formula  space group  case  theory  remark  result  measured
SnCoAg$_2$S$_4$  #82  +1% isotropic strain within the (001) plane  DFT (LDA)  -  largest atomic spin magnetic moment 2.072 Bohr magnetons  -
C$_{12}$H$_{12}$F$_4$CuN$_2$  #2  -  HSE06+D3(BJ)  -  largest atomic spin magnetic moment 0.798 Bohr magnetons  -
FeTiO$_3$  #161  -  DFT (r2SCAN)  -  largest atomic spin magnetic moment 3.742 Bohr magnetons  FeTiO3 (R-3): ordered moment 4 μB (for Fe, approximate, neutron diffraction)
RhKF$_6$  #148  -2% isotropic strain within the (10$\bar{1}$0) plane  DFT (r2SCAN)  -  largest atomic spin magnetic moment 1.256 Bohr magnetons; strain energy E$_s$ 2.329 meV atom⁻¹; average in-plane stress (σ$_{xx}$ + σ$_{yy}$)/2 (tensile > 0) -0.986 GPa  -
cesium vanadium trichloride  #194  +1.5% isotropic strain within the (0001) plane  hybrid DFT (HSE06)  doubtful: the run may have ended in a false, metastable or unconverged electronic or spin state  largest atomic spin magnetic moment 2.095 Bohr magnetons  unstrained CsVCl3 (CsNiCl3 type, P63/mmc): ordered moment 1.97 μB (for V)
MnRb$_2$Br$_4$  #69  [001] axis strained by +2%, remaining dimensions unchanged  BLYP  -  largest atomic spin magnetic moment 4.468 Bohr magnetons  -
PtIrBaO$_6$  #149  -0.5% isotropic strain within the (0001) plane  hybrid DFT (HSE06)  -  largest atomic spin magnetic moment 1.468 Bohr magnetons; strain energy E$_s$ 0.611 meV atom⁻¹; average in-plane stress (σ$_{xx}$ + σ$_{yy}$)/2 (tensile > 0) -1.120 GPa  -
CrCsTe$_2$  #160  at a pressure of 1.5 GPa  MGGAC  -  largest atomic spin magnetic moment 3.271 Bohr magnetons  -
Pd$_2$NpSi$_2$  #139  +2.4% isotropic strain within the (110) plane  hybrid DFT (HSE06)  not the ground state; doubtful: the result may have an error that comes from the set-up or the analysis  largest atomic spin magnetic moment 3.771 Bohr magnetons  -
manganese sulphate  #63  -2.4% isotropic strain within the (001) plane  optB86b-vdW  -  largest atomic spin magnetic moment 4.531 Bohr magnetons  unstrained MnSO4 (Cmcm): ordered moment 4.8 μB (for Mn, 4.2 K, neutron powder diffraction)
Na2PbMnP2O8  P-3m1  -  hybrid DFT (HSE06)  -  largest atomic spin magnetic moment 4.611 Bohr magnetons  -
NiLiBaF$_6$  #5  -  hybrid DFT (HSE06)  -  largest atomic spin magnetic moment 0.868 Bohr magnetons  -
MgCrF5  C2/c  spins 90° spiral  DFT (PBEsol)  -  largest atomic spin magnetic moment 2.780 Bohr magnetons; magnetic energy difference ΔE vs. the FM-start calculation 2.748 meV per Cr atom  -
Cu$_3$BaO$_4$  #65  -  DFT (r2SCAN)  doubtful  largest atomic spin magnetic moment 0.526 Bohr magnetons  -
ZnSnEu$_3$Te$_5$  #160  +3% biaxial strain parallel to (0001), zero out-of-plane strain  DFT (r2SCAN)  -  largest atomic spin magnetic moment 6.947 Bohr magnetons; strain energy E$_s$ 15.06 meV atom⁻¹; average in-plane stress (σ$_{xx}$ + σ$_{yy}$)/2 (tensile > 0) 2.330 GPa  -
FeCs$_3$Se$_4$  #139  -  DFT (r2SCAN)  not the ground state; doubtful: the cell isn't fully relaxed  largest atomic spin magnetic moment 3.162 Bohr magnetons  -
cesium hexafluoromanganate(IV)  #164  -2% isotropic strain within the (0001) plane  DFT (r2SCAN)  -  largest atomic spin magnetic moment 2.777 Bohr magnetons  -
cesium manganese tribromide  #194  +2% isotropic strain within the (0001) plane  DFT (r2SCAN)  not the ground state  largest atomic spin magnetic moment 4.602 Bohr magnetons; orbital moment of the most magnetic element 0.013 Bohr magnetons; strain energy E$_s$ 2.634 meV atom⁻¹; average in-plane stress (σ$_{xx}$ + σ$_{yy}$)/2 (tensile > 0) 0.595 GPa  unstrained CsMnBr3 (P63/mmc): ordered moment 3.3 μB (for Mn, extrapolated to 0 K, by neutron scattering)
FeRbF$_6$  #166  using the RbRuF$_6$ cell parameters  PBEsol+U+SOC  -  largest atomic spin magnetic moment 2.715 Bohr magnetons; largest absolute orbital contribution to an atom's magnetic moment 0.004 Bohr magnetons  -
CrTeBr  #12  -  hybrid DFT (HSE06)  -  largest atomic spin magnetic moment 3.409 Bohr magnetons  -
FeRb$_5$P$_2$  #194  -  DFT (PBE)  -  largest atomic spin magnetic moment 2.810 Bohr magnetons  -
WVS2Se2  P-3m1, no. 164  -  HSE03  -  largest atomic spin magnetic moment 1.198 Bohr magnetons  -
MnMg$_2$Se$_3$  #44  spin-parallel state  DFT (r2SCAN)  -  largest atomic spin magnetic moment 4.423 Bohr magnetons  -
SrAcFeO4  I4mm  spins up-up-down  hybrid DFT (HSE06)  -  largest atomic spin magnetic moment 4.129 Bohr magnetons  -
cubic cesium manganese trichloride  -  -  DD-RSH-CAM  -  largest atomic spin magnetic moment 4.673 Bohr magnetons  -
ZnMnF$_4$  #1  -  DFT (r2SCAN)  not the ground state  largest atomic spin magnetic moment 4.414 Bohr magnetons; total energy with respect to the Pnc2-ordered phase -0.047 meV atom⁻¹  -
NbMnCdZnO$_6$  #1  AFM, alternating (010) planes  DFT (PBEsol)  -  largest atomic spin magnetic moment 3.203 Bohr magnetons; energy difference ΔE with respect to the ferromagnetically initialised state -10.66 meV per Mn atom  -
cobalt metaborate  #15  up-up-down-down antiferromagnetic order  hybrid DFT (HSE06)  -  largest atomic spin magnetic moment 2.716 Bohr magnetons  -
VMg$_2$O$_3$  #71  -  TPSS  -  largest atomic spin magnetic moment 2.375 Bohr magnetons  -
TlGdS$_2$  #166  -  ωB97X  -  largest atomic spin magnetic moment 6.846 Bohr magnetons  -
spinel CdCr2S4  Fd-3m  -  HSE03  -  largest atomic spin magnetic moment 3.044 Bohr magnetons  ordered moment 3 μB (normal cubic spinel, single crystal, for Cr, 2 K, SQUID magnetometry)
CoLi$_5$SeO$_2$  #123  -  hybrid DFT (HSE06)  -  largest atomic spin magnetic moment 1.920 Bohr magnetons  -